DFT results

Within LDA, a gallium substitutional on silicon in CaF2-type CoSi2 (site fraction 1/16) is found to have a density of states within about 0.4 eV of the Fermi energy of 0.402 states/eV per atom.

In experiments on CrB2 (P6/mmm), the ordered moment is 0.5 μB (for Cr, in a cycloidal order, by neutron scattering, on a very thin sample). Within r2SCAN, AlB2-type CrB2 (P6/mmm) is found to have a density of states within about 0.4 eV of the Fermi energy of 0.474 states/eV per atom and a largest local magnetic moment (spin contribution) of 2.073 μ_B.

the SnGe3Se2Te2(010) surface (Cm) (6.2-Å-thick slab) was studied in PBEsol, where its ionisation energy equals 4.69 eV.

the RhPbBi(010) surface (Ima2) (6.7-Å-thick slab) was studied in PBEsol, where its average nearest-neighbor distance ⟨dNN⟩ equals 2.700 angstrom, its height difference between the highest and lowest nuclei in the film equals 5.547 angstrom and its min. internuclear distance equals 2.651 angstrom.

Within PBE, a neutral niobium-on-titanium antisite defect in ZrTiNbN3 (I4mm) ((001)-oriented, in-plane biaxial strain of -1%, supercell size 30 atoms) is found to have a density of states within about 0.4 eV of the Fermi energy of 0.389 states/eV per atom.

Within LDA, a two-dimensional (2D) nanosheet of TaSnS4 (P2/m) (2L) is found to have a workfunction of 5.81 eV.

When CaF2 (Pnma) is measured, a = 6.018, b = 3.614, c = 7.023 Å (single crystal, single-crystal X-ray diffraction, on the paper's own axes). When CaF2 (fluorite, Fm-3m) is measured, the density is 3.181 g/cm³ (293 K, X-ray density). Within PBEsol, cotunnite-type CaF2 is found to have a unit-cell parameter a of 5.904 angstrom, a unit-cell parameter b of 3.564 angstrom, a c-axis length of 6.952 angstrom, a D_calc of 3.545 g/cm3, an average nearest-neighbor distance ⟨dNN⟩ of 2.299 angstrom and a min. internuclear distance of 2.285 angstrom.

Within PBE, SnHf2SiO8 (Imm2) is found to have a hole eff. mass (directional harmonic avg.) of 1.743 m₀, a Voigt–Reuss–Hill shear modulus of 94.35 GPa, a VRH Young's modulus of 244.3 GPa, a maximum phonon frequency at Γ (simulation cell) of 801.1 cm^-1, a ΔH_mix relative to SnSi3O8 (Immm) and SnHf3O8 (Immm) of 68.37 meV atom⁻¹ and a Poisson's ratio from the Hill-averaged bulk and shear moduli of 0.295.